Simulation summary

compound; space group; method; remark; result; experimental value
orthorhombic beryllium bromide; Ibam, No. 72; revPBE; it relaxed far from the starting structure; "unit-cell edge length a 7.803 angstrom; b-axis length 13.875 angstrom; unit cell dimension c 5.645 angstrom"; a = 5.569, b = 10.405, c = 5.543 Å (diffraction, on the paper's own axes)
AlTi4N3 MAX phase; -; r2SCANh; -; "unit-cell edge length a 2.971 angstrom; unit cell dimension c 23.334 angstrom"; a = 2.99, c = 23.37 Å
B2 LuIr; Pm-3m; DFT-r2SCAN; -; average volume per atom 18.6 Å³/atom; volume 18.50 Å³/atom (diffraction)
trippkeite (copper(II) metaarsenite); -; HSEsol; -; theoretical minimum direct energy gap 3.70 eV; -
CdCl2-type cobalt chloride; -; PBEsol+U; "on the crystal relaxed again in that, with a U of 3.32 eV on Co; relaxed again to a c axis 7% longer than its ground state's"; static dielectric constant ε0 5.4; -
Li2In2SiSe6; Cc; DFT-HSE06; -; average volume per atom 25.9 Å³/atom; volume 25.07 Å³/atom (296 K, diffraction)
farringtonite Mg3(PO4)2; P21/c; r2SCANh; -; "unit-cell edge length a 5.074 angstrom; b-axis length 8.187 angstrom; unit cell dimension c 8.825 angstrom; ∠(a, c) 120.90 degrees"; a = 5.077, b = 8.231, c = 8.833 Å (monoclinic alpha phase, powder XRD, on the paper's own axes)
normal spinel magnesium aluminate; -; RPBE; of the electrons alone, at long wavelengths; "optical refractive index 1.76; linear birefringence 0.000"; refractive index 1.723 (spinel, at 589 nm, synthetic)
cubic Cd4As2Br3; Pa-3, No. 205; AM05; -; theoretical energy band gap 1.11 eV; -
monoclinic CsSbS2; P2_1/c, No. 14; r2SCAN+D3; -; "unit-cell edge length a 7.608 angstrom; b-axis length 9.809 angstrom; unit cell dimension c 7.108 angstrom; ∠(a, c) 102.04 degrees"; a = 7.715, c = 7.059 Å (structure determination, on the paper's own axes)
cubic potassium tetracyanomercurate; Fd-3m, No. 227; HSE06+D3; -; unit-cell edge length a 12.727 angstrom; a = 12.79 Å (H1_1 (spinel type), diffraction)
B2 ruthenium aluminide; -; r2SCAN+rVV10; -; compression modulus 227 GPa; bulk modulus 208 GPa
cubic silicon pyrophosphate; Pa-3, No. 205; BEEF-vdW; -; average volume per atom 11.5 Å³/atom; SiP2O7 (P21/c): volume 10.88 Å³/atom (diffraction)
body-centered tetragonal niobium dioxide; I4_1/a, No. 88; r2SCAN+D4; -; theoretical minimum direct energy gap 0.79 eV; -
hexagonal yttrium orthoaluminate; P6_3/mmc, No. 194; MS2; -; "unit-cell edge length a 3.453 angstrom; unit cell dimension c 11.353 angstrom"; a = 3.678, c = 10.52 Å (hexagonal)
rhombohedral cobalt carbonate; R-3c, No. 167; DFT-PBE; -; "unit-cell edge length a 4.690 angstrom; unit cell dimension c 15.042 angstrom"; a = 4.68 Å (cobaltocalcite)